| formula | space group | experimental value | method | calculated band gap [eV] |
|---|---|---|---|---|
| Hg3P8 | P-3m1 | - | r2SCAN+D4 | 1.15 |
| trigonal CaZn₂N₂ | No. 164 | band gap 1.98 eV (trigonal, isostructural to CaMg2N2, ceramic, 10 K, photoluminescence) | G0W0 with spin-orbit coupling | 1.97 |
| triclinic Tl₂GeS₃ | No. 2 | band gap 2.3 eV | HSE | 2.60 |
| orthorhombic TiSnO₄ | No. 65 | - | HSE | 3.40 |